{"formula": "MgCr2O4", "sg": "Fd-3m, #227", "xc": "r2SCAN+U, quasi-harmonic to first order", "directionally averaged coefficient of linear thermal expansion αL at 300 K from r2SCAN+U [ppm/°C]": 4.8, "mean αL (r²SCAN+U, 300–1000 K) [ppm/°C]": 6.5, "thermodynamic Grüneisen parameter at 300 K from r2SCAN with a Hubbard U correction": 0.92, "isochoric thermal pressure coefficient γV at 300 K from r2SCAN with a Hubbard U correction [MPa/K]": 2.60, "expt.": "linear thermal expansion coefficient = 5.5 10⁻⁶/K (295 K, compiled room-temperature measurements)"}
{"formula": "K2Fe4O7", "sg": "P-31m, #162", "xc": "r2SCAN+U, quasi-harmonic to first order", "directionally averaged coefficient of linear thermal expansion αL at 300 K from r2SCAN+U [ppm/°C]": 9.2, "mean αL (r²SCAN+U, 300–1000 K) [ppm/°C]": 10.6, "thermodynamic Grüneisen parameter at 300 K from r2SCAN with a Hubbard U correction": 1.27}
{"formula": "BeMnF4", "sg": "I4_1/amd, #141", "xc": "r2SCAN+U, quasi-harmonic to first order", "directionally averaged coefficient of linear thermal expansion αL at 300 K from r2SCAN+U [ppm/°C]": 9.9, "mean αL (r²SCAN+U, 300–1000 K) [ppm/°C]": 11.8, "thermodynamic Grüneisen parameter at 300 K from r2SCAN with a Hubbard U correction": 0.97, "isochoric thermal pressure coefficient γV at 300 K from r2SCAN with a Hubbard U correction [MPa/K]": 2.86}